Calculated properties

| Crystal | Symmetry | System | Functional | Remark | Electron affinity [eV] | observed |
|---|---|---|---|---|---|---|
| beryllium chloride (BeCl2) | #164 | 2D slab, 1 layer thick | r2SCAN+D3(BJ) | - | 1.42 | - |
| ordered Ge0.25Si0.75 | #156 | (11-20)-oriented surface, hydrogen-terminated film, 5.8 Å thick | DFT (PBE) | - | 2.78 | - |
| NiVSi | #216 | (110)-oriented surface, 7.7 Å thin film | DFT (PBE) | - | 4.81 | - |
| In3Ga2As5 | Cm | (010) surface, 6.4 Å film | DFT (PBE) | - | 4.47 | - |
| matlockite-type lanthanum oxychloride | - | (101)-oriented surface, 14.2 Å thin film | r2SCAN meta-GGA | - | 1.94 | - |
| α-quartz silica | - | (0001)-oriented surface, 10.9 Å thin film | PBEsol+D3(BJ) | - | 4.48 | SiO2 (phase not stated): electron affinity = 0.9 eV |
| potassium chloride (KCl) | - | (001)-oriented surface, 9.4 Å thin film | AM05 | doubtful | 2.57 | KCl (Fm-3m): electron affinity = 0.6 eV (published photoelectric threshold minus luminescence-excitation gap) |
| ordered AlP0.5As0.5 | #160 | (11-20)-oriented surface, 11.9 Å thin film | HSEsol | - | 4.24 | - |
| ordered ZnS0.5Se0.5 | #156 | (11-20)-oriented surface, 7.9 Å thin film | HSE06@PBE | - | 3.42 | - |
| ordered Ge0.5Si0.5O2 | #4 | (001)-oriented surface, 21.1 Å thin film | DFT (PBEsol) | - | 5.24 | - |
| Ga2InN3 | #44 | (010)-oriented surface, 20.0 Å thin film | DFT (PBE) | - | 5.10 | - |
| ReMoNbS6 | - | 2D slab | r2SCAN+D3(BJ) | - | 4.61 | - |
| tin monoxide (SnO) | #31 | 2D slab, 3L | DFT-LDA | - | 3.59 | SnO (P4/nmm): electron affinity = 3.8 eV (printed film about 4 nm thick, UPS) |
| InSbTe3 | - | 2D slab | DFT (PBEsol) | doubtful | 4.96 | - |
| Bi2TeSSe | - | 2D slab | PBEsol+D3(BJ) | doubtful | 4.79 | - |
| MgZnSe2 | P3m1 | (11-20) surface, 6.2 Å film | DFT (PBE) | - | 3.54 | - |